{"formula": "Zn3Sb6SeS2", "sg": "Cm", "xc": "r²SCAN+D3(BJ)", "volume per atom [Å^3/atom]": 27.8}
{"formula": "L21 Co2FeAl", "case": "under biaxial strain of -3% in the (001) plane", "xc": "HSE06", "density of states within about 0.2 eV of the Fermi energy [states/eV per atom]": 0.188, "spin polarisation of the electronic states near the Fermi level [%]": 50.88, "highest spin magnetic moment among all atomic sites [μB]": 3.148, "strain energy [meV per atom]": 18.37, "average in-plane stress (tensile positive) [GPa]": -9.696, "experiment": "CoFe0.5Al0.5 (Pm-3m): ordered moment 2.68 μB (film, 10 nm, for Fe, 300 K, XMCD sum rules)"}
{"formula": "NiSiGe", "sg": "F-43m", "xc": "optPBE-vdW", "C44 [GPa]": 38.68, "polarization-averaged intraband plasma energy [eV]": 6.283, "ρ_0λ averaged over transport directions [10⁻¹⁶ Ω m²]": 10.56, "ν_H": 0.366, "speed of sound (longitudinal, polycrystalline) [km s⁻¹]": 5.162, "transverse sound velocity v_t of the polycrystalline aggregate [km s⁻¹]": 2.376}
{"formula": "Cu3PTe4", "sg": "P-43m", "xc": "rSCAN", "calculated VBM–CBM gap [eV]": 0.00}
{"formula": "Hf4InGaC2", "sg": "P-6m2", "xc": "HSE06", "calculated VBM–CBM gap [eV]": 0.00}
{"formula": "Pb3CdTe4", "sg": "Pmmm", "case": "under biaxial strain of -2% in the (001) plane", "xc": "r2SCAN", "remark": "without LO-TO splitting", "top zone-centre optical mode [cm-1]": 116}
{"formula": "VCu7", "sg": "Fm-3m", "xc": "PBEsol", "lowest zone-center optical phonon frequency (negative if imaginary) [cm-1]": 105.0}
{"formula": "CrAuTe4", "sg": "P2/m", "xc": "optPBE-vdW", "remark": "not the ground state", "density of states within about 0.2 eV of the Fermi energy [states/eV per atom]": 0.305, "spin polarisation of the electronic states near the Fermi level [%]": -27.38, "highest spin magnetic moment among all atomic sites [μB]": 2.922}